First-principles data

At the r2SCAN level, BaMoN3 (C2/m) shows an effective mass of electrons along the crystallographic b axis of 0.96 m₀, a conduction-band effective mass 5° off the bc-plane normal of 13 m₀ and an electron effective mass along a direction 5° from [001] of 16 m₀.

According to r2SCAN+rVV10, Rb3PrTm2Se6 (C2/m) has an occupation n_4p per Rb atom of 6.0, an occupied Rb 4p band centre relative to the VBM of -10.50 eV, an occupation n_5d per Pr atom of 1.8, an occupation n_5d per Tm atom of 1.8, an occupation n_4p per Se atom of 4.9 and an occupied Se 4p band centre relative to the VBM of -1.51 eV.

At the r2SCAN level, ScPdIn2 (Cmcm) shows a Fermi-level DOS projected onto Sc 3d orbitals (per eV per Sc atom) of 0.85, a Fermi-level DOS projected onto Pd 4d orbitals (per eV per Pd atom) of 0.12, a Fermi-level DOS projected onto In 5s orbitals (per eV per In atom) of 0.026 and a Fermi-level DOS projected onto In 5p orbitals (per eV per In atom) of 0.25.

At the r2SCAN+rVV10 level, CsNa2InBr6 (R3) shows a size of the In NMR quadrupolar coupling CQ of 23.8 MHz and a highest pure quadrupole resonance frequency of indium of 3.96 MHz.

At the r2SCAN level, La3YMg4 (P4/mmm) shows an occupation n_5d per La atom of 2.8, an occupied La 5d band centre relative to EF of -1.10 eV, an occupation n_4f per La atom of 0.1, an occupied La 4f band centre relative to EF of -0.64 eV, an occupation n_4d per Y atom of 2.4 and an occupied Y 4d band centre relative to EF of -1.05 eV.

According to r2SCAN, PdCrO4 (I4_1md) has an occupation n_4d per Pd atom of 7.8, an occupied Pd 4d band centre relative to EF of -4.73 eV, an occupation n_3d per Cr atom of 4.0, an occupied Cr 3d band centre relative to EF of -3.43 eV, an occupation n_2p per O atom of 4.8 and an occupied O 2p band centre relative to EF of -4.09 eV.

At the r2SCAN level, Sn-119 Moessbauer spectrometry of ScCo4Sn4Ge2 (I-42m) shows a Sn isomer shift δ (vs. CaSnO3 or SnO2) of 1.90 mm/s, a Sn quadrupole splitting of 2.00 mm/s, a principal EFG component Vzz at the Sn site of -23.9 ×10²¹ V/m² and an asymmetry parameter of the electric field gradient at Sn of 0.26.

At the r2SCAN level, ZnAuO2 (R-3m) shows a reflectance dip wavelength of 500 nm and a R_min at the reflectivity dip of 7 %.

According to r2SCAN, HfCo4Zn (F-43m) has a net magnetic moment μ of 0.9 μ_B/atom.

At the r2SCAN level, AgSn5 (Cmmm) shows a mean Bader atomic volume of silver of 21.2 Å^3 and a mean Bader atomic volume of tin of 27.3 Å^3.

At the r2SCAN level, NiRhSn4 (I4/mcm) shows a product of resistivity and electron mean free path along the least favourable axis of 20.0 ×10⁻¹⁶ Ω m².

According to r2SCAN+rVV10, C4H4ClN3 (Cmce) has an occupation n_3p per Cl atom of 5.1 and an occupied Cl 3p band centre relative to the VBM of -3.78 eV.

At the r2SCAN level, Ba2Pd4AgSn3 (P-4m2) shows a theoretical density of 8.00 g/cm3.

At the r2SCAN+U level, TlSnVF6 (P1) shows a mean Bader atomic volume of thallium of 28.6 Å^3, a mean Bader atomic volume of tin of 22.9 Å^3, a mean Bader atomic volume of vanadium of 8.0 Å^3 and a mean Bader atomic volume of fluorine of 14.8 Å^3.

At the r2SCAN+rVV10 level, C20H17N3O3 (P1) shows a cell volume per atom of 9 Å³/atom. In the lab, C20H17N3O3 (P1) shows a volume of 10.45 Å³/atom (293 K, diffraction).

At the r2SCAN level, Hf2ZrIr3 (Cmmm) shows a Fermi-level DOS projected onto Hf 5d orbitals (per eV per Hf atom) of 0.49, a Fermi-level DOS projected onto Zr 4d orbitals (per eV per Zr atom) of 0.96 and a Fermi-level DOS projected onto Ir 5d orbitals (per eV per Ir atom) of 0.45.

According to r2SCAN+rVV10, Ba2CdNpS5 (Cmc21) has an occupation n_5p per Ba atom of 6.0, an occupied Ba 5p band centre relative to the VBM of -12.00 eV, an occupation n_4d per Cd atom of 10, an occupied Cd 4d band centre relative to the VBM of -7.80 eV, an occupation n_6d per Np atom of 2.3 and an occupation n_5f per Np atom of 3.9.

At the r2SCAN+rVV10 level, CH6O8P2Pu (P2_1/c) shows an energy above the convex hull of 68 meV atom⁻¹, an E_coh per atom of 4.83 eV atom⁻¹, a theoretical density of 4.32 g/cm3 and a formation energy with SOC of -1.770 eV atom⁻¹.

According to r2SCAN+rVV10, Tl3YSc2Te6 (C2/m) has an energy above the convex hull of 5 meV atom⁻¹, an E_coh per atom of 4.03 eV atom⁻¹, a theoretical density of 6.71 g/cm3 and a formation energy with SOC of -1.090 eV atom⁻¹.

According to r2SCAN, Y2Ni4ZnGe3 (P-4m2) has a spectral width of the hyperbolic regime of 0.00 eV and an interband ε2 averaged over 800–2500 nm of 31.

At the r2SCAN level, ullmannite-type BiIrS shows a principal EFG component Vzz at the Bi site of 105 ×10²¹ V/m², an asymmetry parameter of the electric field gradient at Bi of 0.00, a size of the Bi NMR quadrupolar coupling CQ of 1075 MHz, a highest pure quadrupole resonance frequency of bismuth of 179 MHz, a principal EFG component Vzz at the S site of -0.70 ×10²¹ V/m² and an asymmetry parameter of the electric field gradient at S of 0.00.

At the r2SCAN+rVV10 level, NH4VO2(SO4)·3H2O (P2_1) shows a formation energy per atom of -1.3 eV atom⁻¹.

At the HSE06 level, SiP2O7 (Pa-3) shows a theoretical Eg^dir of 7.94 eV and a theoretical Eg (with SOC) of 7.94 eV.

At the r2SCAN level, Au3Sn2Sb (C2/c) shows a product of resistivity and electron mean free path along the least favourable axis of 26.7 ×10⁻¹⁶ Ω m².

At the r2SCAN level, Eu2(CN2)F2 (P-3m1) shows a principal EFG component Vzz at the Eu site of 7.55 ×10²¹ V/m², an asymmetry parameter of the electric field gradient at Eu of 0.00, a size of the Eu NMR quadrupolar coupling CQ of 165 MHz, a highest pure quadrupole resonance frequency of europium of 49.5 MHz, a principal EFG component Vzz at the C site of -4.06 ×10²¹ V/m² and an asymmetry parameter of the electric field gradient at C of 0.00.

At the r2SCAN+U shifted to the HSE06 gap level, MnTa2O6 (Pbcn) shows a refractive index in the long-wavelength limit of 2.13, an ion-clamped dielectric constant of 4.52, a 589 nm refractive index of 2.18, a zero-frequency electronic birefringence Δn(0) of 0.047, a birefringence at a wavelength of 589 nm of 0.055 and an Abbe's number of 27. Measurements on MnTa2O6 (Pbcn) find a size of the birefringence of 0.15 (manganotantalite, single crystal, at 589 nm).

At the HSE06 level, C9H21P (P-1) shows a theoretical Eg^dir of 5.84 eV and a theoretical Eg (with SOC) of 5.62 eV.

According to HSE06, Cs2Bi(CO3)2 (C2/m) has a highest Bi on-site moment magnitude within atom-centered spheres of 0.18 μ_B.

According to r2SCAN+rVV10, C21H44LiN3Si2 (P1) has a shear elastic modulus of 4.9 GPa, a modulus of elasticity in tension of 12.4 GPa, a Poisson's coefficient ν of 0.27, a theoretical density of 1.12 g/cm3, a bulk modulus −V(∂P/∂V) of 9.0 GPa and an elastic anisotropy (universal index) of 0.75.

At the r2SCAN level, Pd8PtSb2 (C2/m) shows an occupation n_4d per Pd atom of 9.3, an occupied Pd 4d band centre relative to EF of -2.83 eV, an occupation n_5d per Pt atom of 9.1, an occupied Pt 5d band centre relative to EF of -2.56 eV, an occupation n_5s per Sb atom of 1.6 and an occupied Sb 5s band centre relative to EF of -10.26 eV.

According to r2SCAN+rVV10, Na3Y2UTe6 (C2/m) has a conduction-band effective mass of 0.49 m₀.

According to r2SCAN+rVV10, Ge2SiAs3 (C2/m) has a theoretical slope of the minimum direct gap vs. ln(V/V0) of 4.59 eV and a bulk modulus −V(∂P/∂V) of 22.7 GPa.